First-principles data

Formula	Symmetry	Case	Functional	Remark	Result	lab value
MnCu2Al Heusler alloy	Fm-3m	-	MACE-MPA-0 (machine-learned potential)	-	energy of formation -0.1 eV/atom	-
Ag₂CaBaTe₂F₂	P4mm	-	AM05	-	hole mass (harmonic mean over directions) 0.425 m_e	-
Ag₂GeSiS₄	Fmm2	-	r2SCAN	-	lattice constant a 7.046 Å; lattice constant b 8.782 Å; lattice constant c 11.13 Å; density 4.290 g/cm³; mean distance to the nearest neighbour 2.276 Å	-
Ga₃AgAs₂Se₂	P4̄m2	-	r2SCAN	-	hole mass (harmonic mean over directions) 0.141 m_e; shear modulus (Hill average) 28.05 GPa; Young's modulus (Hill average) 73.49 GPa; elastic constant C11 115.7 GPa; elastic constant C12 26.34 GPa	-
PdK₂Se₂	Cmc2₁	-	PBEsol	-	static permittivity 10	-
AlGa₂P₂As	Imm2	-	PET-OMat-S (machine-learned potential)	-	volume 22 Å³/atom	-
MnIrGa	I4mm	on the lattice of MnCoGa	PBEsol	-	density of states within about 0.2 eV of the Fermi level 1.044 states/eV per atom; mean Fermi velocity 2.181 10⁵ m/s; spin polarisation near the Fermi level 36.84 %; largest spin moment on one atom 2.348 μB	-
Al₃ZnSr₃Si₂	P6̄2m	-	PBEsol+D3(BJ)	-	computed band gap 0.0 eV	-
SnInSrH	P3m1	-	PBEsol	-	bulk modulus 40 GPa	-
GaCo₄Y	F4̄3m	-	AM05	-	density of states within about 0.2 eV of the Fermi level 1.475 states/eV per atom; spin polarisation near the Fermi level -62.37 %; largest spin moment on one atom 1.227 μB	GaCo4Y (alloy, P6/mmm): ordered moment 0.7 μB (for Co, 2 K, powder neutron diffraction)
Zn₃HgSeTe₃	P3m1	-	r2SCAN	-	energy of formation -0.5 eV/atom	-
Sn₂Rh	I4/mcm	-	r2SCAN	-	density 9.565 g/cm³; mean distance to the nearest neighbour 2.802 Å; lattice constant a 6.433 Å; lattice constant c 5.712 Å; mean distance from the Rh site to its 10 nearest neighbours 2.813 Å	a = 6.398, c = 5.643 Å (CuAl2 type, quenched from above 500 C); Sn2Rh (CoGe2 type): density 9.39 g/cm³ (low-temperature form)
RuO2	P42/mnm	+0.5% uniaxial strain along [100]	HSE12s	-	volume 10 Å³/atom	unstrained RuO2 (P42/mnm): volume 10.46 Å³/atom (diffraction)
Sn₂Mn	I4/mcm	-	MS2	-	computed band gap 0.0 eV	-
ordered MgS₀.₆Se₀.₄	Cm	-	PBEsol	-	volume 24 Å³/atom	-
Al₄PtSi	P4/mmm	-	HSE12s	-	elastic constant C33 166.7 GPa; elastic constant C44 92.21 GPa; Poisson's ratio (Hill average) 0.269; longitudinal speed of sound in a polycrystal 6.106 km/s; transverse speed of sound in a polycrystal 3.431 km/s; elastic Debye temperature 439.3 K	-
TiPdNi2Ge2	P4mm	-	SevenNet-0 (machine-learned potential)	without LO-TO splitting	top optical phonon 250 cm-1	-
InLaN	P4/nmm	-	r2SCAN	doubtful	density of states within about 0.2 eV of the Fermi level 0.727 states/eV per atom	-
Bi₂Mn₂Ba	I4/mmm	at 0.5 GPa	BEEF-vdW	-	largest spin moment on one atom 3.952 μB	Bi2Mn2Ba (ThCr2Si2-type, I4/mmm) at ambient pressure: ordered moment 3.83 μB (single crystal, for Mn, 4 K, single-crystal neutron diffraction)
Y₃ZnC	Pm3̄m	-	HSE06	doubtful: it includes the strain energy of another functional's geometry	energy of formation -0.4 eV/atom	-
RbCdIrBr4Cl2	C2	-	LDA	-	mean electron mass 2.02 m_e	-
InNaS₂	I4̄2d	-	SCAN	doubtful: it includes the strain energy of another functional's geometry	energy of formation -1.1 eV/atom	-
MgCN₂	R3̄m	-	RPA@r²SCAN	-	energy of formation -0.7 eV/atom	formation enthalpy -60.3 kcal/mol (298 K)
Li2MgZnSb2	P-4m2	-	PBEsol	doubtful	mean electron mass 0.10 m_e	-